First-principles data

With GGA-PBEsol, we obtain for ScAl2Ga2N5 (R3m, no. 160) a volume per atom of 11.6 Å^3/atom.

With r²SCAN+D3(BJ), we obtain for TiSe3 (P21/m, no. 11) a volume per atom of 21.6 Å^3/atom.

Measurements on BaGa2B2O7 (Cmcm) find a volume of 12.36 Å³/atom (diffraction). With PBEsol+D3(BJ), we obtain for BaGa2B2O7 (R32) a volume per atom of 15.5 Å^3/atom.

With vdW-DF3-opt1, we obtain for AlInN2 (Pmc21) a volume per atom of 12.9 Å^3/atom.

In the lab, BiScO3 (C2) shows a volume of 13.73 Å³/atom (diffraction). Calculations on BiScO3 (R3c) with PET-OMAD-S (machine-learned potential) yield a volume per atom of 13.5 Å^3/atom.

Calculations on CsYIn2BrCl5 (P1, no. 1) with HSE yield a volume per atom of 38.5 Å^3/atom.

With r²SCAN+rVV10, we obtain for HfNb2Se5Te (Cm, no. 8) a volume per atom of 23.9 Å^3/atom.

Calculations on InGa3Te2S2 (P3m1, no. 156) (pressure: 3 GPa) with r²SCAN+D3(BJ) yield a volume per atom of 24.8 Å^3/atom.